{"compound": "CuGe3SSe3", "space_group": "R3m", "method": "PBEsol", "density of states within about 0.2 eV of the Fermi energy [states/eV per atom]": 0.446}
{"compound": "LaScSn", "space_group": "I4/mmm", "method": "PBEsol", "density of states within about 0.2 eV of the Fermi energy [states/eV per atom]": 1.498, "G_Hill [GPa]": 21.38, "modulus of elasticity (Hill average) [GPa]": 57.26, "elastic tensor component C11 [GPa]": 86.02, "elastic tensor component C12 [GPa]": 48.35, "elastic tensor component C13 [GPa]": 37.06}
{"compound": "fcc elemental iron", "space_group": "Fm-3m", "method": "LDA", "remark": "not the ground state", "density of states within about 0.2 eV of the Fermi energy [states/eV per atom]": 1.784, "average band velocity magnitude at E_F [10⁵ m/s]": 3.501, "highest spin magnetic moment among all atomic sites [μ_B]": 0.000, "measured": "ordered moment = 0.7 μB (γ (fcc), for Fe, approximate, metastable γ-Fe at low temperature)"}
{"compound": "HfS2Se2V", "system": "atomically thin sheet, +2% uniaxial strain along the shortest lattice vector, other dimensions fixed", "method": "PBEsol", "density of states within about 0.2 eV of the Fermi energy [states/eV per atom]": 0.512, "spin polarization P close to the Fermi level [%]": 82.09, "highest spin magnetic moment among all atomic sites [μ_B]": 1.078, "strain-induced change in total energy [meV per atom]": 2.876, "uniaxial stress as force per unit width (positive for tension) [N/m]": 1.396}
{"compound": "ReSnTe4", "space_group": "P3m1", "method": "LDA", "density of states within about 0.2 eV of the Fermi energy [states/eV per atom]": 0.858}
{"compound": "Cu2FeGeS4", "space_group": "I-42m", "system": "[001] axis strained uniaxially by +1.6%", "method": "PBE", "remark": "not the ground state", "density of states within about 0.2 eV of the Fermi energy [states/eV per atom]": 0.246, "spin polarization P close to the Fermi level [%]": -54.06, "highest spin magnetic moment among all atomic sites [μ_B]": 2.995, "strain-induced change in total energy [meV per atom]": 0.892, "uniaxial tensile stress (negative in compression) [GPa]": 0.941, "measured": "Cu2FeGeS4 (I-42m): ordered moment = 3.5 μB (for Fe, give or take 0.3, at 4.2 K, by neutron diffraction, on a powder)"}
{"compound": "ReSTe", "space_group": "P63mc", "method": "LDA", "density of states within about 0.2 eV of the Fermi energy [states/eV per atom]": 0.769}
{"compound": "CrFeGe2Rh4", "space_group": "R-3m", "method": "PW91", "density of states within about 0.2 eV of the Fermi energy [states/eV per atom]": 0.900, "spin polarization P close to the Fermi level [%]": -15.68, "highest spin magnetic moment among all atomic sites [μ_B]": 2.967}
{"compound": "1T-TiSSe", "space_group": "P3m1", "method": "LDA", "density of states within about 0.2 eV of the Fermi energy [states/eV per atom]": 0.293, "average band velocity magnitude at E_F [10⁵ m/s]": 3.878}
{"compound": "Se3TaTeW", "space_group": "P3m1", "system": "under biaxial strain of -2.4% in the (0001) plane", "method": "rev-vdW-DF2", "density of states within about 0.2 eV of the Fermi energy [states/eV per atom]": 0.494, "strain-induced change in total energy [meV per atom]": 16.75, "half-trace of the in-plane stress tensor (compression negative) [GPa]": -5.002}
{"compound": "TaNb3C2N2", "space_group": "Pmm2", "system": "+1.5% biaxial strain in the (001) plane, other dimensions held", "method": "WC", "density of states within about 0.2 eV of the Fermi energy [states/eV per atom]": 0.577}
{"compound": "Au5Ga", "space_group": "R32", "system": "+2% biaxial strain in the (11-20) plane, other dimensions held", "method": "PBEsol", "density of states within about 0.2 eV of the Fermi energy [states/eV per atom]": 0.333, "half-trace of the in-plane stress tensor (compression negative) [GPa]": 5.653}
{"compound": "CHf4N3", "space_group": "I4/mmm", "method": "BLYP", "density of states within about 0.2 eV of the Fermi energy [states/eV per atom]": 0.254}
{"compound": "N3V2Zr", "space_group": "P-3m1", "method": "PBE", "density of states within about 0.2 eV of the Fermi energy [states/eV per atom]": 0.744}
{"compound": "L21 GeNi2Zn", "method": "r²SCAN", "density of states within about 0.2 eV of the Fermi energy [states/eV per atom]": 0.447, "average band velocity magnitude at E_F [10⁵ m/s]": 6.804}
{"compound": "H2ScTa", "space_group": "Pmmm", "system": "under biaxial strain of +1.5% in the (001) plane", "method": "SCAN", "density of states within about 0.2 eV of the Fermi energy [states/eV per atom]": 0.344, "average band velocity magnitude at E_F [10⁵ m/s]": 3.801}
{"compound": "Fe3Ni", "space_group": "Fm-3m", "system": "at 3 GPa", "method": "r²SCAN", "density of states within about 0.2 eV of the Fermi energy [states/eV per atom]": 0.699, "average band velocity magnitude at E_F [10⁵ m/s]": 3.354, "spin polarization P close to the Fermi level [%]": -63.13, "highest spin magnetic moment among all atomic sites [μ_B]": 2.920}
{"compound": "HfS4Sn", "space_group": "P-4m2", "method": "rSCAN", "remark": "doubtful", "density of states within about 0.2 eV of the Fermi energy [states/eV per atom]": 0.061}
{"compound": "IrNi2Si6", "space_group": "Immm", "method": "PBE", "density of states within about 0.2 eV of the Fermi energy [states/eV per atom]": 0.168}
{"compound": "CrNTi3", "space_group": "Pm-3m", "system": "1.5 GPa", "method": "MS2", "density of states within about 0.2 eV of the Fermi energy [states/eV per atom]": 0.950, "spin polarization P close to the Fermi level [%]": 19.36, "highest spin magnetic moment among all atomic sites [μ_B]": 1.925}
{"compound": "AgCoGa2", "space_group": "Amm2", "method": "LDA", "density of states within about 0.2 eV of the Fermi energy [states/eV per atom]": 0.500, "average band velocity magnitude at E_F [10⁵ m/s]": 5.207}
{"compound": "ordered NbS1.5Se0.5", "space_group": "P3m1", "system": "1.5 GPa", "method": "r2SCAN+rVV10", "density of states within about 0.2 eV of the Fermi energy [states/eV per atom]": 0.856}
{"compound": "ordered NiSe0.5Te0.5", "system": "atomically thin sheet, uniaxial ε = +1.2% along the shortest lattice translation", "method": "PBE", "density of states within about 0.2 eV of the Fermi energy [states/eV per atom]": 0.968, "strain-induced change in total energy [meV per atom]": 0.539, "uniaxial stress as force per unit width (positive for tension) [N/m]": 0.466}
{"compound": "TaS2", "system": "sheet, +1% biaxial strain in its plane", "method": "WC", "density of states within about 0.2 eV of the Fermi energy [states/eV per atom]": 0.513, "strain-induced change in total energy [meV per atom]": 2.300, "avg. in-plane σ_2D (tension > 0) [N/m]": 1.187}
{"compound": "LaAl2", "space_group": "Fd-3m", "system": "on the lattice of ScAl2", "method": "PBEsol", "density of states within about 0.2 eV of the Fermi energy [states/eV per atom]": 0.574}
{"compound": "MnSn2 (manganese distannide)", "space_group": "I4/mcm", "method": "PBEsol", "density of states within about 0.2 eV of the Fermi energy [states/eV per atom]": 0.531, "spin polarization P close to the Fermi level [%]": -32.21, "highest spin magnetic moment among all atomic sites [μ_B]": 2.253, "measured": "ordered moment = 2.33 μB (for Mn, neutron diffraction)"}
{"compound": "Si6Ta2V", "space_group": "C222", "system": "under biaxial strain of -1.5% in the (001) plane", "method": "LDA", "density of states within about 0.2 eV of the Fermi energy [states/eV per atom]": 0.417}
{"compound": "NbS4W", "system": "atomically thin sheet, -2% in-plane uniaxial strain perpendicular to the shortest lattice vector", "method": "LDA", "density of states within about 0.2 eV of the Fermi energy [states/eV per atom]": 0.476}
{"compound": "NbMoN2", "space_group": "P-3m1", "system": "+2% biaxial strain in the (11-20) plane", "method": "WC", "density of states within about 0.2 eV of the Fermi energy [states/eV per atom]": 0.420}
{"compound": "Au3Ni5", "space_group": "I4/mmm", "system": "under biaxial strain of -3% in the (110) plane", "method": "PBEsol", "density of states within about 0.2 eV of the Fermi energy [states/eV per atom]": 1.525, "spin polarization P close to the Fermi level [%]": -74.40, "highest spin magnetic moment among all atomic sites [μ_B]": 0.641}
{"compound": "MoTi", "space_group": "R-3m", "method": "TPSS", "density of states within about 0.2 eV of the Fermi energy [states/eV per atom]": 1.215}
{"compound": "ordered Zr0.5Ti0.5NbN2", "space_group": "C2/m", "system": "[100] axis strained uniaxially by -1%", "method": "PBEsol", "density of states within about 0.2 eV of the Fermi energy [states/eV per atom]": 0.331}